Calculated properties

- CrVO4 (space group Pmn21): r2SCAN+U mean atomic volume 9.9 Å³ per atom; vs measured: CrVO4 (Cmcm): volume = 11.38 Å³/atom (diffraction)
- nitrogen dioxide (space group Pnma): HSE06 computed bandgap energy 3.03 eV
- Y2Sc4Rh3B6 (space group P6/mmm): r2SCAN mean atomic volume 13.7 Å³ per atom
- Ba4Be4Si19 (space group P42mc): r2SCAN formation enthalpy -0.21 eV per atom
- B1 Mn1 Y1 (space group Cmcm): r2SCAN+rVV10 max. atomic moment 3.90 Bohr magnetons, saturation magnetization 0.00 T, magnitude of the spin polarization at the Fermi level 0.00 %, E(lowest non-FM order) − E(FM) -104.8 meV per magnetic atom
- Cr2GeTe3 (space group P21/m): r2SCAN+rVV10 (remark: the magnetic order is undecided) max. atomic moment 3.52 Bohr magnetons, saturation magnetization 0.50 T, magnitude of the spin polarization at the Fermi level 79 %
- FeGa3N4 (space group P3m1): r2SCAN max. atomic moment 3.37 Bohr magnetons, saturation magnetization 0.00 T, E(lowest non-FM order) − E(FM) -511 meV per magnetic atom
- Au2 S4 Sn1 (space group P-1), ISPIN = 1: r2SCAN+rVV10 mean atomic volume 25.6 Å³ per atom
- BaCuFeO3 (space group P2/c): r2SCAN+U max. atomic moment 3.87 Bohr magnetons, saturation magnetization 0.00 T, E(lowest non-FM order) − E(FM) -72.3 meV per magnetic atom
- Ba2AgTaO5 (space group Pnna): r2SCAN mean atomic volume 15.9 Å³ per atom
- Mo1 Si2 Ti1 (space group Pnma): r2SCAN mean atomic volume 14.3 Å³ per atom
- Cu1 Ge3 Mg1 N5 (space group P21/c): r2SCAN formation enthalpy -0.33 eV per atom